At the DFT (LDA) level, 3C-SiC (space group F-43m, no. 216) ((110) in-plane biaxial strain of +2%) shows a calculated band gap of 1.15 eV. When unstrained SiC (β, sphalerite, F-43m) is measured, the band gap is 2.3 eV (298 K).
According to DFT-r2SCAN, L12 Ni$_{3}$Si (external pressure of 1.5 GPa) (remark: doubtful) has a resistivity at 300 K of 36.4 μΩ cm. Experimentally, Ni3Si (Pm-3m) at ambient pressure has a resistivity of 90 μΩ cm (295 K, upper end of the range 80–90 quoted in a review's table).
According to DFT-PBEsol, CoNiSn$_{2}$ (space group P4/mmm, no. 123) has an energy of formation of 0.03 eV per atom.
At the MACE-MPA-0 (machine-learned potential) level, TiRuNiAl (space group P4mm, no. 99) shows a volume of 13.5 Å³ per atom.
According to DFT-PBEsol, ordered CuBr$_{0.5}$Cl$_{0.5}$ (space group P-4m2, no. 115) has a bulk modulus of 58 GPa.
At the DFT-PBEsol level, beta-LiAl (space group Fd-3m, no. 227) (uniaxial strain ∥ [111]: -1.5%) shows a resistivity times mean free path, ρλ (along c) of 42.28 10⁻¹⁶ Ω m², an energy relative to the unstrained cell of 1.230 meV/atom and a uniaxial stress, positive in tension of -1.815 GPa.
According to DFT-r2SCAN, zinc-blende CdSe (space group F-43m, no. 216) (external pressure of 3 GPa) has a volume of 27.3 Å³ per atom. In experiments on CdSe (P63mc) at ambient pressure, the volume is 28.05 Å³/atom (diffraction).
At the DFT-PBEsol level, HfTaC$_{2}$ (space group P4/nmm, no. 129) shows a volume of 11.5 Å³ per atom.
At the SevenNet-l3i5 (machine-learned potential) level, fcc Re shows a volume of 15.1 Å³ per atom. Experiment gives Re (P63/mmc) a volume of 14.71 Å³/atom (diffraction).
At the DFT-r2SCAN level, Sr3Ga3SiGe2H3 (space group R3) shows a mean electron mass of 0.27 electron masses.
According to DFT-PBEsol, AlCu$_{3}$ (space group Pmmm, no. 47) has a density of states within about 0.2 eV of the Fermi level of 0.284 states/eV per atom, a mean Fermi velocity of 10.12 10⁵ m/s, a Drude plasma energy (mean over directions) of 8.501 eV and a resistivity times mean free path, ρλ (mean over directions) of 7.440 10⁻¹⁶ Ω m².
According to TPSS, ordered Sc$_{0.5}$In$_{0.25}$Al$_{0.25}$N (space group R3m, no. 160) has a mean electron mass of 0.44 electron masses.
According to DFT-PBEsol, O3-NaScO$_{2}$ (space group R-3m, no. 166) ((0001) in-plane biaxial strain of -1%) has a hole mass (harmonic mean over directions) of 0.970 m_e, an energy relative to the unstrained cell of 2.606 meV/atom and a mean in-plane stress, positive in tension of -3.406 GPa.
At the MS2 level, half-Heusler LiAlSi shows a volume of 17.2 Å³ per atom. Experimentally, LiAlSi (F-43m) has a volume of 17.38 Å³/atom (diffraction).
According to DFT-PBEsol, rock-salt BaS (external pressure of 1 GPa) has a calculated band gap of 2.00 eV. Experimentally, BaS (rock salt, Fm-3m) at ambient pressure has a band gap of 3.8 eV (indirect).
At the DFT-PBE level, β-brass (CuZn) (space group Pm-3m) shows a density of states within about 0.2 eV of the Fermi level of 0.253 states/eV per atom, a mean Fermi velocity of 13.44 10⁵ m/s, a Drude plasma energy (mean over directions) of 9.568 eV and a resistivity times mean free path, ρλ (mean over directions) of 7.307 10⁻¹⁶ Ω m².
According to DFT-PBEsol, α-quartz SiO$_{2}$ (remark: without LO-TO splitting) has a top optical phonon of 1140 cm⁻¹. As measured, SiO2 (P3121) has a highest zone-centre phonon of 1157 cm⁻¹ (1.5 K, infrared reflectivity fit).
According to MACE-MPA-0 (machine-learned potential), CaAl$_{2}$Ge$_{2}$ (space group P-3m1, no. 164) has an energy of formation of -0.39 eV per atom.
At the DFT-PBEsol level, Ru$_{2}$RhPt (space group P4mm, no. 99) shows a density of states within about 0.2 eV of the Fermi level of 1.070 states/eV per atom, a mean Fermi velocity of 4.905 10⁵ m/s, a shear modulus (Hill average) of 181.1 GPa, a Young's modulus (Hill average) of 456.2 GPa, an elastic constant C11 of 618.6 GPa and an elastic constant C12 of 119.6 GPa.
At the DFT-r2SCAN level, AgAuSn$_{2}$ (space group P-3m1, no. 164) shows a bulk modulus of 72 GPa.
According to DFT (LDA), BeZn$_{2}$S$_{2}$Se (space group P3m1, no. 156) has a calculated band gap of 1.83 eV.
At the DFT-r2SCAN level, TaCo$_{2}$Ag (space group P4/mmm, no. 123) shows a lowest optical phonon at the zone centre (negative if imaginary) of 99.57 cm⁻¹.
According to WC, LiAlGe (space group P4/nmm, no. 129) (remark: doubtful) has a density of states within about 0.2 eV of the Fermi level of 0.159 states/eV per atom.
According to DFT-PBEsol, GaAl$_{2}$NP$_{2}$ (space group P3m1, no. 156) ((0001) in-plane biaxial strain of -2.25%) has a volume of 16.3 Å³ per atom.
According to DFT-PBEsol, RuIrPtCu (space group P3m1, no. 156) has a bulk modulus of 279 GPa.
According to DFT-PBEsol, InAlN2 (space group R3m) (+3% biaxial strain in the (0001) plane) has an elastic constant C13 of 72.50 GPa, an elastic constant C33 of 296.3 GPa, an elastic constant C44 of 65.20 GPa, an energy relative to the unstrained cell of 22.72 meV/atom, a mean in-plane stress, positive in tension of 9.065 GPa and a Poisson's ratio (Hill average) of 0.270.
At the PET-OMAD-S (machine-learned potential) level, InGaN2 (space group R-3m) shows a volume of 11.0 Å³ per atom.
At the DFT-PBEsol level, TaSiB2 (space group R-3m) (on the lattice of TaSiC2) (remark: without LO-TO splitting) shows a top optical phonon of 731 cm⁻¹.
According to revPBE, rock-salt NbC (space group Fm-3m, no. 225) (+1.6% (001) biaxial strain, out-of-plane dimension fixed) has a density of states within about 0.2 eV of the Fermi level of 0.391 states/eV per atom, a mean Fermi velocity of 7.723 10⁵ m/s, an energy relative to the unstrained cell of 12.24 meV/atom and a mean in-plane stress, positive in tension of 10.73 GPa.
At the DFT-PBEsol level, GaScIn2N4 (space group I-4m2) (remark: doubtful: the gap is so narrow that the bands may be crossed or inverted) shows a calculated band gap of 0.07 eV.
According to DFT-PBEsol, ordered NaInSe$_{1.5}$S$_{0.5}$ (space group Cm, no. 8) has a density of 4.911 g/cm³, a mean distance to the nearest neighbour of 2.764 Å, a lattice constant a of 13.95 Å, a lattice constant b of 3.932 Å, a lattice constant c of 6.806 Å and a β of the conventional cell of 99.38 °.
According to DFT-r2SCAN, fcc Ca (space group Fm-3m) (+1.5% shear strain between [001] and [110]) (remark: doubtful) has an electron-phonon coupling constant λ of 0.125.